Simulation summary

| Crystal | Space group | System | Functional | Remark | Result | lab value |
|---|---|---|---|---|---|---|
| Ti3Mo | Immm | - | GGA-PBEsol | - | E_f -0.07 eV/atom | - |
| CoNiAg | Imm2 | on the lattice of CoNiCu | EAM (force field) | without LO-TO splitting | maximum zone-center phonon frequency (no LO-TO splitting) 304 cm-1 | - |
| KGaGeSe₄ | I4̄, #82 | - | HISS | - | effective mass of electrons 0.38 m0 | - |
| RuNiCuAl2 | I4mm | +2.4% uniaxial strain along [110] | HSE | - | electronic DOS in a window of about ±0.2 eV centered on the Fermi energy 0.279 states/eV per atom | - |
| CsCl-type PdAl | - | - | PET-MAD-S 1.6 (machine-learned potential) | without LO-TO splitting | maximum zone-center phonon frequency (no LO-TO splitting) 238 cm-1 | - |
| GeGa₂O₄ | Ama2, #40 | biaxially strained by +1% in the (010) plane | GGA-PBEsol | without LO-TO splitting | maximum zone-center phonon frequency (no LO-TO splitting) 822 cm-1 | - |
| TaRu5Si4 | P4/mmm | at 8 GPa | HSE | without LO-TO splitting | maximum zone-center phonon frequency (no LO-TO splitting) 486 cm-1 | - |
| Pb3CdSTe3 | Amm2 | - | PBEsol0 | - | computed energy band gap 1.67 eV | - |
| Mo₅As₂P₃ | P6̄m2, #187 | - | PET-OMat-S (machine-learned potential) | - | atomic volume 15.2 Å³/atom | - |
| CsVCl₆ | C2/m, #12 | - | GGA-PBEsol | doubtful | effective mass of electrons 2.01 m0 | - |
| SrPbO3 | R-3 | - | r²SCAN | - | E_f -1.91 eV/atom | SrPbO3 (Pnma): formation enthalpy = -949.4 kJ/mol (powder, 298.15 K, isoperibol solution calorimetry in 6M HCl) |
| TiAl3-type TaPd₃ | - | +3.6% strain applied along the [100] axis | GGA-PBEsol | - | lowest optical phonon frequency at Γ (imaginary shown as negative) 119.2 cm-1 | - |
| CaRh₃InGe | P6̄m2, #187 | - | MS-PBEl | - | atomic volume 18.6 Å³/atom | - |
| CdI2-type titanium ditelluride | - | - | DFT-LDA | without LO-TO splitting | maximum zone-center phonon frequency (no LO-TO splitting) 278 cm-1 | - |
| Rb2AcYTe3S | Pm | - | PET-MAD-S 1.6 (machine-learned potential) | - | E_f -1.77 eV/atom | - |
| In₂PAs | P3m1, #156 | - | HSEsol | - | computed energy band gap 0.72 eV | - |
| CuAu-type copper indium sulfide | - | - | WC | - | θ_D from elastic constants 282.4 K | CuInS2 (chalcopyrite, I-42d): Debye temperature = 264 K |
| Ba₃CaSe₄ | Pm3̄m, #221 | - | OFR2 | - | E_f -2.13 eV/atom | - |
| Ag3TaTe4 | P-43m | - | DFT-LDA | doubtful: it includes the strain energy of another functional's geometry | E_f -0.09 eV/atom | - |
| CdSiF₆ | Fm3̄m, #225 | - | GGA-PBEsol | - | E_f -2.81 eV/atom | - |
| tellurium | Fmmm, #69 | - | MN12-SX | - | computed energy band gap 0.00 eV | Te (P3221): band gap = 0.33 eV |
| SnSi₄ | R3̄m, #166 | - | r²SCAN | - | lowest optical phonon frequency at Γ (imaginary shown as negative) 49.24 cm-1; orientation-averaged phonon thermal conductivity at room temperature 47.61 W m-1 K-1; 300 K lattice thermal conductivity (LTC) transverse to the c axis 58.92 W m-1 K-1; c-axis lattice thermal conductivity at room temperature 24.99 W m-1 K-1; mean phonon thermal conductivity κ_ph at room temperature, excluding phonon-isotope scattering 53.64 W m-1 K-1 | - |
| HgIn₄P₄Se | R3m, #160 | - | HSE | - | E_f -0.34 eV/atom | - |
| LaScNi2Sn2 | P-3m1 | - | DFT-LDA | without LO-TO splitting | maximum zone-center phonon frequency (no LO-TO splitting) 229 cm-1 | - |